La6TiVO12 in P-62m was studied in PET-OMat-S (machine-learned potential), where its cell volume per atom equals 20.4 Å³ per atom. Within DFT (LDA), Ga2NP in #115 is found to have a cell volume per atom of 15.1 Å³ per atom. C3Ta2Zr in #164 was studied in MACE-MPA-0 (machine-learned potential), where its cell volume per atom equals 11.7 Å³ per atom. Within MACE-MPA-0 (machine-learned potential), Ge2InO7Sc in #5 is found to have a cell volume per atom of 13.2 Å³ per atom. Within SevenNet-0 (machine-learned potential), magnesium metasilicate (MgSiO3) in #12 is found to have a cell volume per atom of 10.4 Å³ per atom. Measurements on MgSiO3 (Pbca) find a volume of 10.41 Å³/atom (diffraction). Fe4Pt4Ni3Pd in P1 was studied in DFT (PBE), where its cell volume per atom equals 13.4 Å³ per atom. Within DFT (PBEsol), Al2As2In3P3 in #160 is found to have a cell volume per atom of 24.3 Å³ per atom. zinc-blende InSb in F-43m was studied in DFT (PBEsol), where its cell volume per atom equals 34.3 Å³ per atom. In experiments on InSb (F-43m), the volume is 33.85 Å³/atom (diffraction). Within PET-OMAD-S (machine-learned potential), Ga4PAs3 in Amm2 is found to have a cell volume per atom of 22.0 Å³ per atom. Within DFT (r2SCAN), CoP in Pnma is found to have a cell volume per atom of 11.2 Å³ per atom. Experimentally, it has a volume of 11.66 Å³/atom (diffraction). zinc-blende cadmium(II) sulfide was studied in revPBE, where its cell volume per atom equals 26.6 Å³ per atom. Measurements on it find a volume of 24.81 Å³/atom (diffraction). Within MACE-MPA-0+D3(BJ) (machine-learned potential), gamma-indium monoselenide in #160 is found to have a cell volume per atom of 30.2 Å³ per atom. Within MACE-MPA-0 (machine-learned potential), Na2Se3Sn in #2 is found to have a cell volume per atom of 29.0 Å³ per atom. Bi4S6Sb4Se5Te in #6 was studied in PET-OMat-S+D3(BJ) (machine-learned potential), where its cell volume per atom equals 26.5 Å³ per atom. platinum(IV) sulfide (PtS2) in #164 was studied in PBE+D3(BJ), where its cell volume per atom equals 17.2 Å³ per atom. When it is measured, the volume is 18.26 Å³/atom (diffraction). MoTa in #65 was studied in PET-OMAD-S (machine-learned potential), where its cell volume per atom equals 16.4 Å³ per atom.